When ZrPtSi (Pnma) is calculated with HSE06, the calculated band-gap energy is 0.0 eV. We ran PBEsol on LiPtIn₂ (Fm3̄m) and found that its theoretical density is 10.38 g/cm³, its nearest-neighbor distance averaged over all atoms is 2.820 Å, its a is 6.512 Å and its ⟨dNN⟩ (Pt site, 8-fold coordination) is 2.820 Å. When Co₄Al₃Fe (P4/mmm) is calculated with MACE-MPA-0 (machine-learned potential), the cell volume per atom is 12 A^3/atom. When YAlN₂ (P3m1) is calculated with HSE06, the calculated band-gap energy is 2.9 eV. We ran r2SCAN on Cs₂TlNiF₆ (Fm3̄m) (remark: doubtful: it includes the strain energy of another functional's geometry) and found that its enthalpy of formation is -2.5 eV atom⁻¹. Experimentally, unstrained SiC (8-layer polytype, P63mc) has a volume of 10.34 Å³/atom (diffraction). When 8H-carborundum (+0.8% biaxial strain in the (10-10) plane) is calculated with PET-OMAD-S (machine-learned potential), the cell volume per atom is 10 A^3/atom. We ran PBEsol on cubic VFeSb and found that its elastic constant C44 is 47.64 GPa, its VRH Poisson's ratio is 0.340, its longitudinal sound velocity vl (polycrystalline) is 5.710 km s⁻¹, its polycrystalline transverse sound velocity is 2.813 km s⁻¹ and its elastic Debye temperature θD is 376.2 K. We ran r2SCAN on HfTaV₄N₆ (P3m1) (-2.4% biaxial strain in the (10-10) plane) and found that its c-axis length is 14.28 Å, its theoretical density is 9.489 g/cm³, its nearest-neighbor distance averaged over all atoms is 2.063 Å, its smallest first-neighbour distance of vanadium is 1.969 Å, its longest V bond length in the first coordination shell is 2.377 Å and its lattice strain Δd/d0 of the (101̄0) planes is 4.690 %. We ran PBEsol on Ba₂ZrSnO₆ (P4/mmm) and found that its softest optical mode frequency at q = 0 (negative if unstable) is 83.46 1/cm, its average ε∞ is 4.768, its mean long-wavelength refractive index is 2.184 and its optical birefringence (extraordinary minus ordinary) is 0.006. When TiCoGa₅ (P4/mmm) (at 3 GPa) is calculated with PBE, the volume strain εV is -2.562 %. When CaAl2 (P6/mmm) (started as P6/mmm) is calculated with r2SCAN, the D(E) averaged from about 0.2 eV below to about 0.2 eV above EF is 0.419 states/eV per atom and the average Fermi velocity is 7.782 10⁵ m/s. We ran PET-OMat-S (machine-learned potential) on LiMnS₂ (R3̄m) (-0.75% biaxial strain in the (10-10) plane) (remark: not the ground state) and found that its ΔE vs. the undeformed cell is 0.310 meV per atom and its average of the two in-plane principal stresses (tension taken as positive) is -0.355 GPa. Experiment gives LaYO3 (Pnma) a static permittivity of 29 (film, La2O3 and Y2O3 combined 1:1). We ran PBE on LaYO3 (P3m1) and found that its low-frequency dielectric constant is 24. We ran PBE+D3(BJ) on InGa₃Se₄ (P3m1) and found that its cell volume per atom is 26 A^3/atom. When CaScGa₈ (C2/m) is calculated with PET-OMat-S (machine-learned potential), the softest optical mode frequency at q = 0 (negative if unstable) is 34.12 1/cm. We ran LAK on Ca₃AsSb (Pmm2) and found that its cell volume per atom is 37 A^3/atom. In experiments on LaGa2 (P6/mmm), the volume is 23.71 Å³/atom (diffraction). We ran r2SCAN on LaGa₂ (P6/mmm) and found that its cell volume per atom is 24 A^3/atom. We ran PBEsol on KYF4 (R-3m) and found that its low-frequency dielectric constant is 8. As measured, PbPSe3 (P21/c) has a band gap of 1.88 eV. When PbPSe3 (P21/c) is calculated with HSE06@PBE, the calculated band-gap energy is 2.4 eV. We ran PBE on CuAu-ordered InGaSb2 (P-4m2) (remark: doubtful) and found that its isotropic shear modulus μ (Hill approximation) is 21.45 GPa, its Young's modulus (Voigt–Reuss–Hill average) is 54.64 GPa, its elastic constant C11 is 69.50 GPa, its elastic constant C12 is 21.28 GPa, its elastic constant C13 is 29.49 GPa and its elastic constant C33 is 62.81 GPa. Measurements on CoAl (Pm-3m) find a Young's modulus of 300 GPa (B2, 250 K). When B2 CoAl (Pm-3m) is calculated with PBEsol, the D(E) averaged from about 0.2 eV below to about 0.2 eV above EF is 0.402 states/eV per atom, the isotropic shear modulus μ (Hill approximation) is 118.9 GPa, the Young's modulus (Voigt–Reuss–Hill average) is 296.2 GPa, the elastic constant C11 is 303.3 GPa, the elastic constant C12 is 139.7 GPa and the elastic constant C44 is 152.7 GPa. We ran PBE on MgZnO₂ (R3̄m) and found that its E − E(Pmc21) is 43.90 meV per atom. When InGa₂As₂Sb (P3m1) (+4.5% biaxial strain in the (0001) plane, other dimensions held) is calculated with PBEsol (remark: doubtful), the D(E) averaged from about 0.2 eV below to about 0.2 eV above EF is 0.045 states/eV per atom. When Sc₂GaN₃ (P3̄m1) (on the lattice of Sc2AlN3) is calculated with PBEsol, the nearest-neighbor distance averaged over all atoms is 2.158 Å and the ⟨dNN⟩ (Ga site, 6-fold coordination) is 2.129 Å.